When monoclinic InGaAlVAs4 [No. 6] (+1.6% [100] uniaxial strain) is calculated with HSE06 hybrid DFT, the theoretical band gap is 1.14 eV. When RbAg3Se2 [P-3m1] (on the lattice of CsAg3Se2) is calculated with r2SCAN meta-GGA, the mean distance to the nearest neighbour is 2.719 Å and the mean distance from the Rb site to its 6 nearest neighbours is 3.736 Å. We ran GGA-PBEsol on cubic MoAl [No. 227] and found that its theoretical band gap is 0.00 eV. We ran MN15-L on trigonal CaMg2N2 [No. 164] (-0.75% [0001] uniaxial strain) and found that its theoretical band gap is 2.58 eV. When unstrained CaMg2N2 (P-3m1) is measured, the band gap is 3.25 eV (powder, optical reflectance). We ran r2SCAN meta-GGA on monoclinic Cu5In [No. 12] (biaxial ε∥ = -3%, (001) plane) and found that its lattice constant a is 4.420 Å, its lattice constant b is 7.787 Å, its lattice constant c is 4.604 Å, its density is 9.503 g/cm³, its mean distance to the nearest neighbour is 2.534 Å and its shortest distance from Cu to its first shell of neighbours is 2.497 Å. We ran r2SCAN meta-GGA on cubic Cs2RbAlF6 [No. 225] and found that its volume is 18.4 Å³/atom. We ran GGA-PBEsol on tetragonal Ca3AlO4F [No. 140] and found that its static dielectric constant is 33.5. We ran r2SCAN meta-GGA on tetragonal Sr2AlNbO6 [No. 87] (+2.4% [110] uniaxial strain) (remark: doubtful) and found that its static dielectric constant is 29.9. Experimentally, unstrained SrAl0.5Nb0.5O3 (alloy, cubic perovskite, Fm-3m) has a static permittivity of 18.7 (90 K, at 10 kHz).